Q: What does PBEsol give for Sc₂InGaO₆ (R3) (ε_[11-20] = -2.4%, uniaxial)?
A: The mean atomic volume is 11.3 Å³/atom.

Task: estimate the PBE+U result for Na2FeSe2O8 (C2/c).
Answer: mean atomic volume 14.4 Å³/atom

Q: What does RPBE give for AlGaN₂ (P3m1) (P = 3 GPa)?
A: The mean atomic volume is 11.2 Å³/atom.

Task: estimate the r2SCAN result for FeSi-type RuSi (P2₁3).
Answer: mean atomic volume 13.0 Å³/atom

Q: What does r2SCAN+rVV10 give for Sn₂Ga₂Te₅ (P-3m1)?
A: The mean atomic volume is 29.1 Å³/atom.

Q: What does LDA give for Li₃Pt (Fm-3m)?
A: The mean atomic volume is 12.9 Å³/atom.

Q: What does PET-MAD-S 1.6 (machine-learned potential) give for ZrSi2O6 (C2)?
A: The mean atomic volume is 15.5 Å³/atom.

Q: What does PBEsol give for ZrSiC₂ (P3m1) (P3m1 atomic arrangement with 25% mixed pairs)?
A: The mean atomic volume is 13.2 Å³/atom.

Q: What does AM05 give for YTlO₃ (R32)?
A: The mean atomic volume is 14.6 Å³/atom.

Q: What does PBE give for CdZn3Se4 (Amm2)?
A: The mean atomic volume is 25.0 Å³/atom.

Task: estimate the MACE-MPA-0 (machine-learned potential) result for A15 Ta₃Ge (Pm-3n).
Answer: mean atomic volume 16.7 Å³/atom

Q: What does PET-OMAD-S+D3(BJ) (machine-learned potential) give for Li₅NbO₅ (C2/m)?
A: The mean atomic volume is 9.3 Å³/atom.

Q: What does PBEsol give for Cr4AlGeC2 (P-6m2)?
A: The mean atomic volume is 10.8 Å³/atom.

Task: estimate the PBE result for Sn₂CO₆ (C222) (P = 3 GPa).
Answer: mean atomic volume 16.0 Å³/atom

Task: estimate the PBE result for In₅P₂Sb₃ (I-4m2).
Answer: mean atomic volume 32.2 Å³/atom

Task: estimate the WC result for tetragonal AgGaS₂ (I-42d starting geometry).
Answer: mean atomic volume 21.2 Å³/atom
Experimentally, it has a volume of 21.15 Å³/atom (diffraction).

Task: estimate the PBEsol result for ZnGeSe₂ (R-3m).
Answer: mean atomic volume 19.8 Å³/atom

Task: estimate the PET-OMat-S+D3(BJ) (machine-learned potential) result for Ga₁₂P₆As₃BiSb₂ (P1).
Answer: mean atomic volume 23.1 Å³/atom

Q: What does MEAM (force field) give for NiCu₃ (Pmmm) ((001)-plane biaxial strain: -3.6%)?
A: The mean atomic volume is 11.2 Å³/atom.

Q: What does r2SCAN give for Cd₂HgSeTe₂ (P3m1) ((0001)-plane biaxial strain: +1.5%)?
A: The mean atomic volume is 33.9 Å³/atom.

Q: What does r2SCAN give for Cd₂SSe (I2₁2₁2₁) ((001)-plane biaxial strain: -1%)?
A: The mean atomic volume is 27.0 Å³/atom.

Q: What does PBE give for ZnGeSi₂N₄ (I-4) (P = 3 GPa)?
A: The mean atomic volume is 11.4 Å³/atom.

Task: estimate the rev-vdW-DF2 result for YSc₃Al₂N₆ (Cm).
Answer: mean atomic volume 11.4 Å³/atom

Task: estimate the PBEsol result for cubic SrSnO₃ (P = 3 GPa).
Answer: mean atomic volume 13.6 Å³/atom
In experiments on SrSnO3 (Pnma) at ambient pressure, the volume is 13.07 Å³/atom (diffraction).